Calculated properties

Within PBE, the hexagonal-diamond germanium (0001) surface (space group P6_3/mmc) (13.4 Å film with H-terminated surfaces) is found to have a surface energy relative to the bulk and H2 molecules of 0.285 J/m². A free-standing 2D crystal of ordered GeS0.5Se0.5 (space group P2_1/m) (1 monolayer) was studied in rev-vdW-DF2, where its calculated band gap equals 1.31 eV. Measurements on bulk GeS0.5Se0.5 (alloy, Pnma) find a band gap of 1.28 eV (optical absorption). A sheet of skippenite (Bi2Se2Te) (space group R-3m) (2 layers) was studied in r2SCAN+D3(BJ), where its ionization potential equals 5.68 eV. Within HSE06@PBE, the (110) surface of LiI (space group Fm-3m) (17.0 Å film) is found to have a calculated smallest direct gap of 4.677 eV. As measured, bulk LiI (Fm-3m) has a band gap of 6.0 eV. Within PBE, the AlIn2PAs2 (0 1 0) surface (space group Cm) (film thickness 4.2 Å) is found to have an ionization potential of 5.39 eV. Within PBE, a neutral Se vacancy (site 2 of 4) in WMo2VSe8 (space group P-6m2) (36-atom cell, from the pure elements) (remark: doubtful: it includes the strain energy of another functional's geometry) is found to have a defect formation energy of 1.21 eV. the β-silicon nitride (0001) surface (film thickness 4.4 Å) was studied in PBE+D3, where its ionization potential equals 5.83 eV. Within PBE, Hf3WO8 (space group P1) (remark: doubtful) is found to have a density of states within about 0.4 eV of the Fermi level of 0.409 states/eV per atom. A (0001) film of Ti (about 14 Å thick) was studied in PBEsol, where its density of states within about 0.2 eV of the Fermi level equals 1.513 states/eV per atom. Within PBE0@PBE, the NaCl-type rubidium bromide (1 1 0) surface (film thickness 7.4 Å) is found to have a calculated smallest direct gap of 5.388 eV. In experiments on bulk RbBr (Fm-3m), the band gap is 7.5 eV (at an uncertain temperature). Within PBE, zincblende Si0.5Ge0.5 (space group F-43m) is found to have a shear modulus (Hill average) of 56.44 GPa, a Young's modulus (Hill average) of 135.1 GPa, an elastic constant C11 of 131.2 GPa, an elastic constant C12 of 45.57 GPa, an elastic constant C44 of 67.91 GPa and a Poisson's ratio (Hill average) of 0.196. A free-standing 2D crystal of molybdenum ditelluride was studied in PBE, where its calculated band gap equals 1.08 eV. Selenium at the arsenic position (5-fold site) in GaIn3As2Sb2 (space group Pm) (1 in every 8 substituted) was studied in PBEsol, where its lattice constant a equals 6.204 Å, its lattice constant b equals 5.649 Å, its lattice constant c equals 6.232 Å, its mean distance from the doped site to its 5 nearest neighbours equals 2.879 Å and its change in volume per atom equals 0.419 %. Within revTPSS, the (10-10) surface of wurtzite AlN (space group P63mc) (16.2 Å film) is found to have a calculated band gap of 2.91 eV. In the lab, bulk AlN (2H, P63mc) shows a band gap of 6.2 eV (300 K). A (110) film of MgZnO2 (about 8 Å thick ({100} on the underlying cubic axes), with Sn for the outermost Zn) was studied in PBEsol, where its mean distance to the nearest neighbour equals 2.105 Å, its height between the outermost atoms equals 8.304 Å and its distance from a replaced site to the nearest atom of the rest of the film equals 2.291 Å. the SnNi3 (0001) surface (space group P6_3/mmc) (film thickness 8.4 Å) was studied in PBE, where its work function equals 4.52 eV.